Simulation summary

Compound & Symmetry & System & Theory & Remark & Result & experimental value \\
\hline
LiNbO3-type zinc metagermanate & R3c & - & DFT-PBEsol & - & calculated smallest direct gap 1.696 eV & - \\
Cu$_{2}$ZrGe$_{2}$ & I4/mmm & - & DFT-PBEsol & - & elastic constant C33 205.2 GPa; elastic constant C44 30.60 GPa; Poisson's ratio (Hill average) 0.361; longitudinal speed of sound in a polycrystal 4.938 km/s; transverse speed of sound in a polycrystal 2.300 km/s; elastic Debye temperature 311.8 K & - \\
pyrochlore Lu2Hf2O7 & Fd-3m & - & hybrid DFT (HSE06) & - & calculated band gap 4.23 eV & - \\
Hg$_{2}$MgS$_{3}$ & Cc & +3.6% [010] uniaxial strain & DFT (r2SCAN) & without LO-TO splitting & highest zone-center phonon frequency 339 cm⁻¹ & - \\
PbZrBa$_{2}$O$_{6}$ & Fm-3m & -1% [111] uniaxial strain & MS0 & - & energy relative to the unstrained cell 1.049 meV/atom; uniaxial stress, positive in tension -1.910 GPa & - \\
CuPt & P4/mmm & - & DFT-PBEsol & - & resistivity at 300 K 6.8 μΩ cm & - \\
Li$_{2}$GeO$_{3}$ (lithium metagermanate) & Cc & - & DFT-PBEsol & - & volume 10.6 Å³ per atom & Li2GeO3 (Cmc21): volume 10.66 Å³/atom (diffraction) \\
BiAlZn$_{2}$O$_{6}$ & R3 & - & DFT (r2SCAN) & - & static dielectric constant 15.5 & - \\
In$_{3}$NP$_{2}$ & C222 & - & hybrid DFT (HSE06) & - & formation energy -0.08 eV per atom & - \\
Pb$_{2}$GeSn & Pmm2 & - & MACE-MPA-0 (machine-learned potential) & without LO-TO splitting & highest zone-center phonon frequency 180 cm⁻¹ & - \\
Mg3Sn2Se5 & R-3m & - & DFT (r2SCAN) & - & hole mass (harmonic mean over directions) 0.320 m_e & - \\
InCuSc$_{2}$ & P4/mmm & - & SG4 & - & formation energy -0.38 eV per atom & - \\
Zr3Ti3Al2Si & P-62m & - & DFT-PBEsol & - & lowest optical phonon at the zone centre (negative if imaginary) 137.8 cm⁻¹ & - \\
Al$_{8}$La$_{3}$Sr & P3m1 & - & hybrid DFT (HSE06) & - & calculated band gap 0.00 eV & - \\
cubic dicalcium stannide & Fm-3m & -2% [001] uniaxial strain & PET-OMat-S+D3(BJ) (machine-learned potential) & - & energy relative to the unstrained cell 2.603 meV/atom; uniaxial stress, positive in tension -1.206 GPa & - \\
SnGe$_{2}$Si$_{2}$ & Cm & - & PET-MAD-S 1.6 (machine-learned potential) & without LO-TO splitting & highest zone-center phonon frequency 461 cm⁻¹ & - \\
PSeBr & R3m & - & PET-OMat-S+D3(BJ) (machine-learned potential) & - & lowest optical phonon at the zone centre (negative if imaginary) 94.94 cm⁻¹ & - \\
Hg$_{2}$SnSiBi$_{4}$ & I-4 & - & DFT (LDA) & - & volume 34.3 Å³ per atom & - \\
Al$_{3}$PdHf$_{2}$ & R-3m & fixed Hf$_{2}$NiAl$_{3}$ cell & DFT (r2SCAN) & - & mean distance to the nearest neighbour 2.684 Å; mean distance from the Pd site to its 6 nearest neighbours 2.543 Å & - \\
BeHgZn3S3Te2 & Cm & - & DFT (r2SCAN) & - & formation energy -0.63 eV per atom & - \\
Cs$_{3}$TaSeTe$_{3}$ & R3m & - & DFT (LDA) & - & volume 41.8 Å³ per atom & - \\
Zn$_{2}$SnPbTe$_{4}$ & C2/m & - & DFT (r2SCAN) & - & volume 28.2 Å³ per atom & - \\
AgLaCa$_{2}$F$_{8}$ & I4/mmm & - & HSE06+BSE & doubtful & binding energy of the lowest direct exciton 2.182 eV; refractive index at 589 nm with excitons 1.575 & - \\
PtTa$_{4}$ & I4/m & - & PET-OMat-S (machine-learned potential) & - & elastic constant C44 70.95 GPa; Poisson's ratio (Hill average) 0.354; longitudinal speed of sound in a polycrystal 4.149 km/s; transverse speed of sound in a polycrystal 1.972 km/s; elastic Debye temperature 253.8 K & - \\
PbCdF$_{6}$ & R-3 & - & SevenNet-0 (machine-learned potential) & doubtful: it relaxed to a cell whose proportions differ from the given one's by over 8% & lowest optical phonon at the zone centre (negative if imaginary) 84.70 cm⁻¹ & - \\
RhMoNb$_{6}$ & Cmmm & - & DFT-PBEsol & - & formation energy -0.18 eV per atom & - \\
ScYO$_{4}$ & Cm & - & PET-OMAD-S (machine-learned potential) & - & lowest optical phonon at the zone centre (negative if imaginary) 163.7 cm⁻¹ & - \\
InB$_{3}$AsPSb$_{2}$ & P1 & - & DFT-PBEsol & - & bulk modulus 97 GPa & - \\
SrZrBi2O8 & C2/m & - & DFT-PBEsol & doubtful: it relaxed to a cell whose proportions differ from the given one's by over 8% & elastic Debye temperature 397.5 K & - \\
Al$_{2}$Ga$_{2}$InAs$_{5}$ & I-4m2 & - & DFT-PBEsol & doubtful & mean electronic relative permittivity 12.36; long-wavelength refractive index (mean over directions) 3.515 & - \\
MgGa$_{2}$Se$_{4}$ (magnesium gallium selenide) & P-42m & - & DFT (r2SCAN) & - & formation energy -0.92 eV per atom & - \\
AgInTe$_{2}$ (silver indium telluride) & R3m & - & vdW-DF-cx & - & elastic constant C13 28.52 GPa; elastic constant C33 58.50 GPa; elastic constant C44 9.10 GPa; Poisson's ratio (Hill average) 0.414; longitudinal speed of sound in a polycrystal 3.027 km/s; transverse speed of sound in a polycrystal 1.160 km/s & AgInTe2 (I-42d): transverse speed of sound 1.5 km/s (at room temperature, by ultrasonic pulse-echo, on a polycrystal); AgInTe2 (diamond-like, I-42d): longitudinal speed of sound 3.159 km/s (ceramic, ultrasonic resonance interference) \\